DFT results

At the r2SCAN level, the Sb_As defect (site 2 of 3) in rhombohedral InGa₆As₇ (space group No. 146) (1 of 14 replaced) shows a lattice constant a of 10.78 Å, a lattice constant c of 9.978 Å, an average nearest-neighbor distance at the 4-coordinate dopant site of 2.635 Å and a ΔV/V (per-atom volumes) of 1.624 %.
According to HSEsol, CsRb3Na2As2 (space group P3m1) has a conduction-band effective mass of 0.14 mₑ.
At the HSEsol+SOC level, the (010) surface plane of orthorhombic TeO₂ (space group No. 43) (thickness t = 10.6 Å) shows a calculated minimum vertical band gap of 4.698 eV. In the lab, bulk TeO2 (alpha-TeO2 (paratellurite), P41212) shows a smallest direct gap of 3.79 eV (powder, diffuse reflectance spectroscopy).
According to HSE03, cubic LaMn₇O₁₂ has a maximum local spin moment of 3.685 μ_B. In the lab, LaMn7O12 (monoclinic quadruple perovskite I2/m, C2/m) shows an ordered moment of 3.86 μB (for Mn, 1.5 K, neutron powder diffraction).